{"formula": "α-BaHfP₂O₈", "case": "+1.5% uniaxial strain along [001], other dimensions held", "xc": "DFT (r2SCAN)", "mean nearest-neighbour distance [angstrom]": 1.683, "shortest bond length from P to its first coordination sphere [angstrom]": 1.513, "maximum distance from P to its first-shell neighbors [angstrom]": 1.553}
{"formula": "Au₂Ga₂S₃Se", "sg": "No. 5", "case": "on the lattice of Ag2Ga2S3Se", "xc": "DFT (r2SCAN)", "lowest ω_opt(Γ) (< 0 if imaginary) [cm⁻¹]": 35.90}
{"formula": "B33 HfNi", "xc": "r2SCAN+rVV10", "formation energy [eV per atom]": -0.50, "experimental value": "formation enthalpy -0.501 eV per atom (by direct synthesis calorimetry)"}
{"formula": "NbTi₃Sb₂P₂", "sg": "No. 156", "case": "+3% uniaxial strain along [0001]", "xc": "WC", "density of states N(E) averaged over approximately E_F ± 0.2 eV [states/eV per atom]": 0.462}
{"formula": "8H-SiC", "case": "+1.5% uniaxial strain along [0001]", "xc": "PET-MAD-S 1.6 (machine-learned potential)", "directionally averaged lattice thermal conductivity κ_L at 300 K [W m-1 K-1]": 311.6, "κ_L (⊥ c, 300 K) [W m-1 K-1]": 343.6, "lattice thermal conductivity κ_L along c at 300 K [W m-1 K-1]": 247.8, "average κ_L at 300 K (isotopically pure) [W m-1 K-1]": 343.1, "experimental value": "unstrained SiC (4H, P63mc): thermal conductivity 345 W/(m K) (single crystal, along c, 300 K, semi-insulating); unstrained SiC (phase not stated): thermal conductivity 4.9 W/(cm K), or 490 W/(m K) (300 K); unstrained SiC (α, P63mc): thermal conductivity 490 W/(m K) (in the basal plane)"}
{"formula": "AlGa3N2Sb2", "sg": "P3m1", "xc": "DFT (PBEsol)", "density of states N(E) averaged over approximately E_F ± 0.2 eV [states/eV per atom]": 0.356}
{"formula": "Al₂TeSe₄", "sg": "No. 87", "xc": "DFT (LDA)", "second-order elastic constant C33 [GPa]": 101.7, "second-order elastic constant C44 [GPa]": 22.50, "Poisson's ratio (Hill)": 0.213, "longitudinal wave velocity of the polycrystalline aggregate [km s⁻¹]": 3.777, "transverse elastic wave velocity in the polycrystal [km s⁻¹]": 2.282, "Debye characteristic temperature from elastic data [K]": 260.1}
{"formula": "ZrSn2S2Se4", "sg": "C2/m", "xc": "r2SCANh", "calculated band-gap energy [eV]": 1.01}